At the r2SCAN meta-GGA level, orthorhombic ThCu2AsN in #63 shows an average volume per atom of 15.1 A^3/atom.

According to r2SCAN meta-GGA, orthorhombic Rb2B9C2N7 in #38 has an average volume per atom of 14.4 A^3/atom.

According to r2SCAN+rVV10, tetragonal BaGdSb (barium gadolinium antimonide) in #139 has an average volume per atom of 36.0 A^3/atom.

According to r2SCAN meta-GGA, ReRh2Pt in P4/mmm has an average volume per atom of 14.3 A^3/atom.

At the r2SCAN meta-GGA level, C14 Laves phase BaMg2 shows an average volume per atom of 33.9 A^3/atom. In the lab, BaMg2 (P63/mmc) shows a volume of 34.04 Å³/atom (293 K, diffraction).

According to r2SCAN+rVV10, CuAlSiTe4 in I-4 has an average volume per atom of 28.5 A^3/atom.

According to r2SCAN meta-GGA, Ra3Ac4O9 in R3 has an average volume per atom of 22.0 A^3/atom.

According to r2SCAN meta-GGA, HoMoSiB2 in P21/m has an average volume per atom of 13.0 A^3/atom.

At the r2SCAN+rVV10 level, tetragonal Na3TcO5 (sodium technetium oxide) in #129 shows an average volume per atom of 14.6 A^3/atom.

According to r2SCAN meta-GGA, tetragonal Th-U-Rh-Pt compound ThURhPt3 in #115 has an average volume per atom of 20.0 A^3/atom.

At the r2SCAN meta-GGA level, hexagonal Hf-Pt compound HfPt3 in #194 shows an average volume per atom of 16.1 A^3/atom.

According to rev-vdW-DF2, Cu2HfBr6 in C2/m has an average volume per atom of 27.7 A^3/atom.

According to r2SCAN+rVV10, orthorhombic Sr-Y-Pt-Au compound SrY4Pt4Au in #63 has an average volume per atom of 23.1 A^3/atom.

According to DFT (PBE), Mg3Cu5As4 in Pm has an average volume per atom of 16.6 A^3/atom.

According to HSE06+D3, rhombohedral Zn2ZrON2 in #160 has an average volume per atom of 11.9 A^3/atom.

At the r2SCAN meta-GGA level, NaGdS2 in C2/m shows an average volume per atom of 22.9 A^3/atom. Experiment gives NaGdS2 (R-3m) a volume of 23.11 Å³/atom (304 K, diffraction).

According to r2SCAN meta-GGA, tetragonal Mn-Zn-Al compound Mn3ZnAl4 in #129 has an average volume per atom of 14.1 A^3/atom.

According to r2SCAN+rVV10, cubic MgIn2S4 (magnesium indium sulfide) in #227 has an average volume per atom of 22.3 A^3/atom. Experiment gives it a volume of 21.80 Å³/atom (diffraction).

At the r2SCAN+rVV10 level, Pb4Hf2Ta2O13 in Imm2 shows an average volume per atom of 14.4 A^3/atom.

At the r2SCAN+rVV10 level, monoclinic TlCuO (thallium copper oxide) in #12 shows an average volume per atom of 19.5 A^3/atom.

At the r2SCAN meta-GGA level, orthorhombic ZnBe2S3 (zinc beryllium sulfide) in #44 shows an average volume per atom of 16.0 A^3/atom.

According to HSE06+D3, cubic FrSbO3 in #227 has an average volume per atom of 15.8 A^3/atom.

At the r2SCAN+rVV10 level, orthorhombic CsNO2 in #63 shows an average volume per atom of 20.0 A^3/atom.

At the r2SCAN meta-GGA level, monoclinic Pt4BiP6 (platinum bismuth phosphide) in #15 shows an average volume per atom of 17.2 A^3/atom.

According to DFT (PBEsol), monoclinic LuNi3Ru3P4 (lutetium nickel ruthenium phosphide) in #6 has an average volume per atom of 12.7 A^3/atom.

According to r2SCAN meta-GGA, A15 Nb3Pt in #223 has an average volume per atom of 17.3 A^3/atom. When Nb3Pt (Pm-3n) is measured, the volume is 17.13 Å³/atom (diffraction).

At the r2SCAN meta-GGA level, A15 Nb3Si shows an average volume per atom of 16.6 A^3/atom. Measurements on Nb3Si (Pm-3m) find a volume of 18.79 Å³/atom (diffraction).

At the r2SCAN meta-GGA level, tetragonal Sr-Lu-Ir compound SrLu11Ir12 in #123 shows an average volume per atom of 18.9 A^3/atom.

According to r2SCAN meta-GGA, TlPbLaF6 in P-6 has an average volume per atom of 16.2 A^3/atom.

At the r2SCAN meta-GGA level, orthorhombic BaSi2O5 in #31 shows an average volume per atom of 15.2 A^3/atom. Experimentally, BaSi2O5 (Pnma) has a volume of 15.05 Å³/atom (diffraction).

At the DFT (PBEsol) level, tetragonal NbPt5P (niobium platinum phosphide) in #123 shows an average volume per atom of 15.3 A^3/atom.

At the r2SCAN meta-GGA level, rhombohedral Sc2S3 (scandium sulfide) in #167 shows an average volume per atom of 21.2 A^3/atom.